Computed values

HSE06 hybrid DFT run on Zr4NiCu [I422] finished: V/N = 18.7 Å3/atom
r²SCAN+SOC run on Ga2MoTi3 [P2/m, No. 10] finished: V/N = 15.6 Å3/atom
r²SCAN+SOC run on Au4AgSr2Sb3 [P-4m2, No. 115] finished: V/N = 24.7 Å3/atom
r²SCAN+SOC run on YPdCdGe2 [I-4m2] finished: V/N = 19.4 Å3/atom
HSE03 run on AlWO4 [Cmmm, No. 65] finished: V/N = 9.9 Å3/atom; vs observed: AlWO4 (C2/m): volume = 9.78 Å³/atom (diffraction)
PET-OMat-S (machine-learned potential) run on Ga3Rh2Ir [P4/mmm, No. 123] finished: V/N = 14.1 Å3/atom
HSE06 hybrid DFT run on Rb4CsI2Cl3 [Immm, No. 71] finished: V/N = 44.3 Å3/atom
GGA-PBEsol run on Rb3VSe4 [I-43m] finished: V/N = 33.6 Å3/atom
GGA-PBEsol run on CrWHf4 [P4/mmm, No. 123] finished: V/N = 18.6 Å3/atom
mBEEF run on CdRu2Hf [P4/mmm, No. 123] finished: V/N = 16.1 Å3/atom
EAM (force field) run on Al4Au3Ag [I4mm, No. 107] (remark: doubtful: it relaxed to a cell whose proportions differ from the given one's by over 8%) finished: V/N = 17.5 Å3/atom
HISS run on Ga2AlMo3Sb3 [Fmm2, No. 42], -1.6% biaxial strain in the (100) plane finished: V/N = 16.2 Å3/atom
HSE06+D3(BJ) run on Sn2ZrS5Se [P3m1, No. 156] finished: V/N = 22.1 Å3/atom
SevenNet-l3i5 (machine-learned potential) run on Al5Ta [Cm, No. 8] finished: V/N = 16.4 Å3/atom
DFT-LDA run on SrLiAs [P4/nmm, No. 129] finished: V/N = 22.0 Å3/atom; vs observed: SrLiAs (Pnma): volume = 23.13 Å³/atom (295 K, diffraction)
optB88-vdW run on Ru2ZrHfSb2 [P-4m2, No. 115], +1.2% uniaxial strain along [110] finished: V/N = 21.5 Å3/atom
HISS run on B6P2AsSb3 [P3m1] finished: V/N = 14.8 Å3/atom
DFT-LDA run on RuNbZrC [P63mc, No. 186] finished: V/N = 13.9 Å3/atom
HSE06 hybrid DFT run on Ca5S4Se [C2/m, No. 12] finished: V/N = 23.7 Å3/atom
PET-OMAD-S (machine-learned potential) run on Sc3Ca [P-6m2, No. 187] finished: V/N = 26.6 Å3/atom
HSE06 hybrid DFT run on CuGe2Sb3 [Cm, No. 8] finished: V/N = 27.8 Å3/atom
HSE06 hybrid DFT run on Ga4In2NP4As [P1, No. 1] finished: V/N = 20.6 Å3/atom
r²SCAN50 run on HgYCsSe3 [Cmcm, No. 63] finished: V/N = 31.5 Å3/atom; vs observed: volume = 30.65 Å³/atom (153 K, diffraction)
r2SCAN meta-GGA run on Al3InP3As [P3m1, No. 156] finished: V/N = 22.4 Å3/atom